{"formula": "CrMoN₂", "sg": "P3m1", "xc": "PBEsol", "net magnetic moment μ [μB per atom]": 0.4}
{"formula": "MnCo6", "sg": "Cmcm", "xc": "vdW-DF-cx", "remark": "doubtful", "net magnetic moment μ [μB per atom]": 0.8}
{"formula": "ScTaFe4", "sg": "P-6m2", "case": "spins ferromagnetic", "xc": "r²SCAN", "net magnetic moment μ [μB per atom]": 1.3}
{"formula": "HfNbCrN₃", "sg": "P3m1", "xc": "PBE", "net magnetic moment μ [μB per atom]": 0.4}
{"formula": "CuSe₂O₅", "sg": "C2/c", "case": "biaxially strained by +1.5% in the (010) plane", "xc": "r2SCAN+D3(BJ)", "remark": "not the ground state; doubtful", "net magnetic moment μ [μB per atom]": 0.1}
{"formula": "NaCrO₂", "sg": "C2/m", "case": "biaxially strained by +1.5% in the (001) plane", "xc": "mBJ", "net magnetic moment μ [μB per atom]": 0.0}
{"formula": "MnS", "sg": "R-3m", "xc": "revPBE+U", "net magnetic moment μ [μB per atom]": 0.0}
{"formula": "MnPtNi₂", "sg": "Pmm2", "case": "biaxially strained by +2% in the (001) plane", "xc": "PBE", "net magnetic moment μ [μB per atom]": 1.3}
{"formula": "NaFeO₂", "sg": "C2/m", "xc": "WC+U", "net magnetic moment μ [μB per atom]": 0.0, "experimental value": "NaFeO2 (R-3m): saturation moment per atom = 1.25 μB (in a saturating field, pulsed-field magnetization to 25 T)"}
{"formula": "Sr2PbRuO6", "sg": "I4/m", "xc": "PBE", "net magnetic moment μ [μB per atom]": 0.2}
{"formula": "VSn₂S₅Se", "sg": "P3m1", "case": "-2.4% [1-100] uniaxial strain, lateral dimensions fixed", "xc": "rev-vdW-DF2", "net magnetic moment μ [μB per atom]": 0.1}
{"formula": "KCoF₃", "sg": "P4/mmm", "xc": "PBEsol", "net magnetic moment μ [μB per atom]": 0.0}
{"formula": "FeCo2Ni4Au", "sg": "Pmm2", "case": "+2% biaxial strain in the (100) plane", "xc": "PBEsol", "net magnetic moment μ [μB per atom]": 1.0}
{"formula": "MnSe", "sg": "R-3m", "case": "biaxially strained by -1% in the (11-20) plane", "xc": "PBEsol", "net magnetic moment μ [μB per atom]": 0.0}
{"formula": "NaVMo₂O₈", "sg": "C2/c", "xc": "r²SCAN", "net magnetic moment μ [μB per atom]": 0.0}
{"formula": "CdFe₂O₄", "sg": "I4₁/amd", "xc": "PBE0", "net magnetic moment μ [μB per atom]": 0.0}